Simulation summary

| compound | space group | system | theory | remark | result | experiment |
|---|---|---|---|---|---|---|
| monoclinic ordered MgGeP0.5As1.5 | C2 | - | r²SCAN | - | formation energy -0.37 eV per atom | - |
| triclinic BiAl2Ti8Sb | P-1 | - | revTPSS | - | density of states within about 0.4 eV of the Fermi level 0.893 states/eV per atom | - |
| tetragonal Ag4Mg2Ba | I4/mmm | - | PBEsol | - | bulk modulus 56 GPa | - |
| tetragonal Zn4CoMn | P4/mmm | -3% uniaxial strain along [100], other dimensions held | PBEsol | - | lowest optical phonon at the zone centre (negative if imaginary) 94.50 cm⁻¹ | - |
| trigonal ordered Cd0.5Zn0.5S0.875Se0.125 | P3m1 | - | PBEsol | - | elastic constant C13 45.33 GPa; elastic constant C33 123.3 GPa; elastic constant C44 18.25 GPa; Poisson's ratio (Hill average) 0.346; longitudinal speed of sound in a polycrystal 4.492 km/s; transverse speed of sound in a polycrystal 2.178 km/s | - |
| cubic MgSiF6 | Fm-3m | - | r²SCAN | - | lowest optical phonon at the zone centre (negative if imaginary) -56.54 cm⁻¹; mean electronic relative permittivity 1.810; long-wavelength refractive index (mean over directions) 1.345; birefringence (extraordinary less ordinary index) 0.000 | - |
| trigonal Be5HgS3Se3 | P3m1 | - | PET-OMat-S+D3(BJ) (machine-learned potential) | - | lowest optical phonon at the zone centre (negative if imaginary) 28.14 cm⁻¹ | - |
| rhombohedral ordered Mg0.6Hg0.4S0.2Se0.8 | R3m | - | r²SCAN | - | electron effective mass 0.10 electron masses | - |
| monoclinic CdLiNaO2 | C2/m | +2.25% biaxial strain in the (001) plane, other dimensions held | PBEsol | - | mean in-plane stress, positive in tension 3.468 GPa | - |
| tetragonal ZnAgMg | I4mm | on the lattice of MgRhZn | HISS | - | calculated band gap 0.00 eV | - |
| trigonal GaCdCsCl6 | P312 | - | PBEsol | - | shear modulus (Hill average) 6.66 GPa; Young's modulus (Hill average) 17.81 GPa; elastic constant C11 34.00 GPa; elastic constant C12 17.93 GPa; elastic constant C13 11.43 GPa | - |
| trigonal ZrSc2SrO6 | P-3m1 | - | r²SCAN | - | density 4.414 g/cm³; mean distance to the nearest neighbour 2.081 Å; lattice constant a 3.607 Å; lattice constant c 12.18 Å; mean distance from the Zr site to its 8 nearest neighbours 2.241 Å | - |
| tetragonal Ca2OTe | I-42d | - | PBEsol | - | hole mass (harmonic mean over directions) 1.790 m_e | - |
| trigonal Au2Pt3 | P-3m1 | - | r²SCAN | - | volume 16.1 Å³ per atom | - |
| ScCo2Zr | Fm-3m | - | PET-OMat-S (machine-learned potential) | - | volume 15.8 Å³ per atom | - |
| Li2ScTlS2Se2 | P1 | - | HSE06+BSE | - | binding energy of the lowest direct exciton 0.430 eV; energy of the lowest bright exciton 2.412 eV | - |
| triclinic Ru2W | P-1 | - | PBEsol | without LO-TO splitting | highest zone-center phonon 247 cm⁻¹ | - |
| orthorhombic InSc3B4 | Pmmm | - | PBEsol | - | lowest optical phonon at the zone centre (negative if imaginary) 132.4 cm⁻¹; electron-phonon coupling constant λ 0.291; electrons' mean free path at 300 K 8.854 nm | - |
| triclinic V2O5 | P-1 | +2% uniaxial strain along [100] | HSE06+D3(BJ) | - | lowest optical phonon at the zone centre (negative if imaginary) 75.39 cm⁻¹ | - |
| hexagonal SnSc3 | P6_3/mmc | on the lattice of Ti3Sn | CHGNet 0.3.0 (machine-learned potential) | without LO-TO splitting | highest zone-center phonon 290 cm⁻¹ | - |
| rhombohedral PtAg2F6 | R-3 | +0.75% shear strain between [1-100] and [0001] | PBEsol | - | lowest optical phonon at the zone centre (negative if imaginary) 32.29 cm⁻¹; mean electronic relative permittivity 3.362; long-wavelength refractive index (mean over directions) 1.833 | - |
| rhombohedral CdPb3S2Se2 | R-3m | - | MACE-MPA-0 (machine-learned potential) | - | bulk modulus 51 GPa | - |
| NaCl-type GaN | - | - | PBEsol+D3(BJ) | without LO-TO splitting | highest zone-center phonon 267 cm⁻¹ | GaN (F-43m): highest zone-centre phonon 552 cm⁻¹ |
| trigonal HfSSe | P3m1 | at 1.5 GPa | GLLB-SC | - | calculated band gap 0.93 eV | - |
| rhombohedral CdS | R3m | +1.5% biaxial strain in the (0001) plane | HSE06 | without LO-TO splitting | highest zone-center phonon 290 cm⁻¹ | CdS (F-43m): highest zone-centre phonon 246 cm⁻¹ (film, 4.1 nm, 100 K, in situ resonant Raman) |
| cubic GaIr2V | Fm-3m | - | PBEsol | - | magnetic moment 0.48 μB per atom | - |
| Hf2CGe | R3m | - | PBEsol | without LO-TO splitting | highest zone-center phonon 604 cm⁻¹ | - |
| orthorhombic PtPdRu2O8 | Immm | - | HSE06 | - | volume 10.4 Å³ per atom | - |
| ScAl5N6 | P31m | - | PBEsol | - | static dielectric constant 10.0 | - |
| orthorhombic PbHgAg2S2Se2 | Fmm2 | - | PET-OMat-S (machine-learned potential) | without LO-TO splitting | highest zone-center phonon 241 cm⁻¹ | - |
| rhombohedral PtNb3Hf2 | R-3m | - | r²SCAN | without LO-TO splitting | highest zone-center phonon 295 cm⁻¹ | - |
| monoclinic ordered In0.25Ga0.5Al0.25Sb | C2/m | - | PBEsol | - | formation energy 0.05 eV per atom | - |